Simulation summary

Ti2SrPbO6 in I-42m, #121
functional: PBE
calculated smallest direct gap: 1.962 eV

β-disodium disulfide
functional: GW (G₀W₀@PBE)
calculated smallest direct gap: 2.957 eV

MgZn7O8 in P3m1
functional: LDA
calculated smallest direct gap: 0.841 eV

InYSc4N6 in Pm, #6
functional: HSE06
calculated smallest direct gap: 1.560 eV

ordered Mg0.5Zn0.5O in P4/mmm, #123, -0.75% (100) biaxial strain
functional: HSE06@PBE
calculated smallest direct gap: 4.265 eV
experiment: Mg0.5Zn0.5O (alloy, P63mc): band gap = 4.5 eV (film)

lead dibromide in R-3m, #166
functional: GLLB-SC
calculated smallest direct gap: 4.518 eV
experiment: PbBr2 (Pnma): band gap = 4.1 eV (8 K, two-photon excitation spectroscopy)

NbBiBa2O6 in Pmm2, #25
functional: optB86b-vdW
calculated smallest direct gap: 2.312 eV
experiment: NbBiBa2O6 (double perovskite, R-3): smallest direct gap = 3.24 eV (film, UV-vis transmission and reflection)

GaAlN2 in P3m1, -2.25% uniaxial strain along [11-20], other dimensions held
functional: HSE06@PBE
calculated smallest direct gap: 4.455 eV